BaAg₂SnS₄ (space group #23), -1.2% uniaxial strain along [010] / DFT-PBEsol (remark: without LO-TO splitting) / top optical phonon 342 cm⁻¹
Ba2Rh (space group Fm-3m) / optB88-vdW (remark: without LO-TO splitting) / top optical phonon 91 cm⁻¹
Hf₂Pt₂GeSn (space group #160) / r²SCAN+D3(BJ)-ATM (remark: without LO-TO splitting) / top optical phonon 193 cm⁻¹
Ca₂Ir₃Si (space group #166) / HISS (remark: without LO-TO splitting) / top optical phonon 299 cm⁻¹
Fe₄Ir (space group #87), +1% uniaxial strain along [110] / SevenNet-0 (machine-learned potential) (remark: without LO-TO splitting) / top optical phonon 303 cm⁻¹
LiSr2AgO4 (space group P4/mmm), -3% uniaxial strain along [001] / HSEsol (remark: without LO-TO splitting) / top optical phonon 615 cm⁻¹
B3 beryllium selenide / CAM-B3LYP (remark: without LO-TO splitting) / top optical phonon 509 cm⁻¹ [measured: BeSe (F-43m): highest zone-centre phonon 501 cm⁻¹ (film, Raman scattering)]
Ag₂CuIn (space group #139) / PET-OMat-S (machine-learned potential) (remark: without LO-TO splitting) / top optical phonon 150 cm⁻¹
CaCu₄P₂ (space group #166) / DFT (r2SCAN) (remark: without LO-TO splitting) / top optical phonon 289 cm⁻¹
La₂InGa₃Al₄ (space group #38), -0.8% uniaxial strain along [001] / SevenNet-l3i5 (machine-learned potential) (remark: without LO-TO splitting) / top optical phonon 273 cm⁻¹
LaLuCu₂O₂Se₂ (space group #99) / r²SCAN+D4 (remark: without LO-TO splitting) / top optical phonon 498 cm⁻¹
Au₂Br₃Cl (space group #6), at 8 GPa / rVV10 (remark: without LO-TO splitting) / top optical phonon 242 cm⁻¹
Sr₂Zn₂Al (space group #71) / DFT-PBEsol (remark: without LO-TO splitting) / top optical phonon 269 cm⁻¹
Zn₃Se₂Te (space group #156) / PET-OMAD-S (machine-learned potential) (remark: without LO-TO splitting) / top optical phonon 234 cm⁻¹
half-Heusler TiNiGe (space group F-43m) / DFT (LDA) (remark: without LO-TO splitting) / top optical phonon 298 cm⁻¹
chalcostibite copper antimony disulfide, -2.4% biaxial strain in the (001) plane, other dimensions held / hybrid DFT (HSE06) (remark: without LO-TO splitting) / top optical phonon 365 cm⁻¹ [measured: CuSbS2 (chalcostibite, Pnma): highest zone-centre phonon 335 cm⁻¹ (film, Raman)]
PdSe₂Br₆ (space group #2), at 1 GPa / rVV10 (remark: without LO-TO splitting) / top optical phonon 256 cm⁻¹
MgY₃C (space group #221), +3% uniaxial strain along [110] / DFT-PBEsol (remark: without LO-TO splitting) / top optical phonon 317 cm⁻¹
Mo₂O₂I₇Br (space group #1) / r²SCAN+rVV10 (remark: doubtful: this method may have relaxed the cell to another structure than the given one; without LO-TO splitting) / top optical phonon 841 cm⁻¹
ZnHg₃Se₄ (space group #38) / N12 (remark: without LO-TO splitting) / top optical phonon 184 cm⁻¹
3C-SiC (space group F-43m), +1% biaxial strain in the (111) plane, other dimensions held / DFT-PBEsol (remark: without LO-TO splitting) / top optical phonon 780 cm⁻¹ [measured: unstrained SiC (3C (zinc blende), F-43m): highest zone-centre phonon 797.5 cm⁻¹ (292 K, FTIR reflectance)]
MgCdHg₄Te₆ (space group #156), +1.5% biaxial strain in the (0001) plane, other dimensions held / PET-OMat-S (machine-learned potential) (remark: without LO-TO splitting) / top optical phonon 239 cm⁻¹
magnesium sulfide (space group #136) / PET-OMat-S (machine-learned potential) (remark: without LO-TO splitting) / top optical phonon 356 cm⁻¹ [measured: MgS (Fm-3m): highest zone-centre phonon 240 cm⁻¹ (infrared spectroscopy)]
M-type LuTaO4 (space group C2/c) / DFT (r2SCAN) (remark: without LO-TO splitting) / top optical phonon 824 cm⁻¹